Computed values

Calculations on monoclinic aluminum tantalum oxide AlTaO4 (space group P2/c) with DFT (r2SCAN) yield an average distance from Al to its 8 nearest neighbors of 2.177 Å.
With SevenNet-l3i5 (machine-learned potential), we obtain for monoclinic niobium titanium carbide Nb2TiC3 (space group C2/m) (remark: without LO-TO splitting) an ω_max(Γ) of 690 1/cm.
Calculations on BaPdAuGe2 (space group Cmme) with vdW-DF3-opt2 yield a mean density of states in a window of roughly ±0.4 eV centred on EF of 0.526 states/eV per atom.
With MGGAC, we obtain for the (10-10) facet of hexagonal MgFe2 intermetallic (space group P63/mmc) (film thickness 4.1 Å) a mean density of states in a window of roughly ±0.2 eV centred on EF of 0.708 states/eV per atom, a spin polarization near the Fermi level of -59.63 % and a maximum site-projected spin moment of 3.057 Bohr magnetons.
When AgGaTe2 (I-42d) is measured, the longitudinal speed of sound is 2.99 km/s and the Debye temperature is 182 K (calorimetric, low-temperature heat capacity). With MACE-MPA-0 (machine-learned potential), we obtain for chalcopyrite AgGaTe2 a C44 of 20.69 GPa, an isotropic Poisson ratio (VRH) of 0.328, a vL (polycrystal) of 3.152 km/s, a transverse sound velocity vt of the polycrystalline aggregate of 1.595 km/s and a Debye temperature ΘD from the average sound velocity of 168.1 K.
With DFT (r2SCAN), we obtain for the (100) surface of LiBaBi (space group P4/nmm) (14.9 Å film) (remark: doubtful: it includes the strain energy of another functional's geometry) a surface energy σ of 0.57 J m-2.
Calculations on trigonal Ra2SrPo3 (10-10) (space group P-3m1) (film thickness 8.7 Å) with HISS (remark: doubtful: it includes the strain energy of another functional's geometry) yield a surface energy σ of 0.57 J m-2.
With vdW-DF3-opt2, we obtain for tetragonal Pd5Cu4 intermetallic (space group I4/mmm) (remark: doubtful: it includes the strain energy of another functional's geometry) an E_form of -0.08 eV atom⁻¹.
With DFT-LDA, we obtain for the (100) surface of K2HOBr (space group P21/m) (6.3 Å film) (remark: doubtful: it includes the strain energy of another functional's geometry) a surface energy σ of 0.27 J m-2.
Calculations on vanadium-site Re in monoclinic calcium vanadium oxide CaV2O6 (space group C2/m) (16.7% Re doping) with DFT (r2SCAN) (remark: doubtful) yield a total spin magnetic moment of the cell of 2 Bohr magnetons.
Calculations on a neutral native C interstitial in trigonal MgCO3 (space group P321) (45-site supercell, all Δμ = 0 relative to the elemental phases) with hybrid DFT (HSE06) (remark: doubtful: it includes the strain energy of another functional's geometry) yield an E_form of 5.28 eV.
With rev-vdW-DF2, we obtain for a 2D sheet of trigonal PbB2O3F2 (space group P31m) (1 ML) (remark: doubtful) an EA of 7.30 eV.
With vdW-DF-cx, we obtain for tetragonal ScZr4Ru5 intermetallic (space group P4/mmm) a mean density of states in a window of roughly ±0.2 eV centred on EF of 0.289 states/eV per atom.
Calculations on rhombohedral magnesium cadmium zinc telluride MgCdZn2Te4 (space group R3m) with DFT (PBEsol) yield an orientationally averaged effective hole mass (harmonic average) of 0.232 m_0, a G_Hill of 16.95 GPa, a Young's modulus (Voigt–Reuss–Hill average) of 44.98 GPa, a C11 of 68.87 GPa and a C12 of 30.69 GPa.
With WC, we obtain for Ag-site Mg (5-fold site) in triclinic silver chromium oxide Ag2Cr2O7 (space group P-1) (1 of 8 replaced) a calculated largest eigenvalue gap in the neighborhood of the Fermi level of 1.279 eV and a calculated gap between the highest occupied and lowest unoccupied levels of 0.000 eV.
With HSEsol, we obtain for W-site Hf in rhombohedral Ta2W2Mo intermetallic (space group R-3m) (1 of 14 replaced) a mean density of states in a window of roughly ±0.4 eV centred on EF of 0.522 states/eV per atom.
Calculations on a neutral native Sb interstitial in hexagonal Li3Sb (in-plane strain: +2.4% biaxial, plane: (0001), cell size: 24 atoms, μ_Sb at the Sb-rich limit) with PET-OMat-S+D3(BJ) (machine-learned potential) yield an E_form of 0.55 eV.
Calculations on the (100) facet of orthorhombic Ca3Mg2In2 intermetallic (space group Immm) (film thickness 9.3 Å) with DFT (r2SCAN) yield an avg. NN distance rNN of 3.084 Å, a vertical distance between the film's topmost and bottommost nuclei of 7.708 Å and a shortest nearest-neighbor distance of 2.874 Å.
Calculations on the (110) facet of cubic CaMgAgGa intermetallic (space group F-43m) (film thickness 12.2 Å) with HSEsol yield a mean density of states in a window of roughly ±0.2 eV centred on EF of 0.406 states/eV per atom.
Calculations on Au substituting for Al in gamma′-Ni3Al (space group Pm-3m) (1 in 8) with r2SCAN+rVV10 yield a mean density of states in a window of roughly ±0.4 eV centred on EF of 0.716 states/eV per atom, a spin polarization near the Fermi level of -53.24 % and a maximum site-projected spin moment of 0.398 Bohr magnetons.
With BEEF-vdW, we obtain for the (110) facet of tetragonal YSc2Al intermetallic (space group P4mm) (film thickness 9.4 Å) a mean density of states in a window of roughly ±0.2 eV centred on EF of 1.359 states/eV per atom.
Calculations on the (100) facet of tetragonal Mg2ScCu intermetallic (space group I4/mmm) (film thickness 6.7 Å) with hybrid DFT (HSE06) (remark: doubtful: it includes the strain energy of another functional's geometry) yield a surface energy σ of 1.07 J m-2.
Calculations on monoclinic hafnium manganese oxide HfMnO4 (space group P2/c) with hybrid DFT (HSE06) (remark: not the ground state) yield a calculated largest eigenvalue gap in the neighborhood of the Fermi level of 2.756 eV, a calculated gap between the highest occupied and lowest unoccupied levels of 2.756 eV and a maximum site-projected spin moment of 2.696 Bohr magnetons.
Calculations on monoclinic Ge3Si2 (space group C2/c) with DFT (r2SCAN) yield a unit-cell parameter a of 5.574 Å, a b-axis length of 27.83 Å and a length of lattice vector c of 3.938 Å.
Calculations on the (110) facet of cubic CrRuIrGa intermetallic (space group F-43m) (film thickness 4.2 Å) with DFT (r2SCAN) (remark: not the ground state; doubtful) yield a WF of 4.59 eV.
Calculations on a neutral Cr-on-Si antisite defect in tetragonal CeCr2CSi2 (space group P4/mmm) (24-site supercell, all Δμ = 0 relative to the elemental phases) with DFT (PBEsol) yield an E_form of 2.22 eV.
Calculations on tetragonal scandium nickel germanide ScNi2Ge2 (100) (space group I4/mmm) (film thickness 7.7 Å) with r2SCAN+rVV10 yield a WF of 4.50 eV.
With r2SCAN+SOC, we obtain for Pd-site Cu in tetragonal strontium palladium germanide SrPdGe3 (space group I4mm) (1 of 5 replaced) (remark: doubtful: it includes the strain energy of another functional's geometry) an energy of substitution of 1.08 eV.
With DFT (PBEsol), we obtain for In-site Cd in tetragonal Ca2PdIn intermetallic (space group P4/mmm) (1 of 8 replaced) an energy of substitution of 0.21 eV.
Calculations on orthorhombic BPSe4 (space group P222) with HSE06+D3 yield a unit-cell parameter a of 5.652 Å, a b-axis length of 5.657 Å and a length of lattice vector c of 9.647 Å.
Calculations on tetragonal zirconium nitride Zr4N5 (100) (space group I4/m) (film thickness 3.6 Å) with DFT (r2SCAN) yield a surface energy σ of 1.60 J m-2.
Calculations on orthorhombic Ti2Ru intermetallic (space group Cmcm) with MS-B86bl (remark: doubtful: it includes the strain energy of another functional's geometry) yield an E_form of -0.56 eV atom⁻¹.